DFT results

compound, space group, case, method, calculated smallest direct gap [eV], expt.
wurtzite BP, -, under biaxial strain of +2% in the (0001) plane, DFT-PBEsol, 2.559, "BP (F-43m): smallest direct gap = 4.25 eV (film, photo- and electroreflectance)"
HfSiO4, I-4m2, "+1.5% biaxial strain in the (001) plane, other dimensions held", GW (G0W0@PBE), 6.268, -
WMoS4, -, "isolated sheet, ΔL/L0 = +6% along the in-plane direction orthogonal to a shortest lattice vector, other dimensions clamped", DFT-PBEsol, 1.491, -
Cu2InGaO4, P-3m1, pressure: 3 GPa, GW (G0W0@PBE), 2.336, -
BaMgSeTe, R3m, -, DFT-PBE, 1.704, -
GaAlN2, Cm, under biaxial strain of -2% in the (100) plane, PBE0@PBE, 5.107, -
tungstenite (WS2), P6_3/mmc, -, HSE06@PBE, 2.325, "smallest direct gap = 1.97 eV (roughly, as the A exciton's energy, at an unstated temperature, by spectroscopic ellipsometry, on exfoliated multilayer flakes)"
β-Ge3N4, P6_3/m, under biaxial strain of +3% in the (0001) plane, PW91, 1.343, -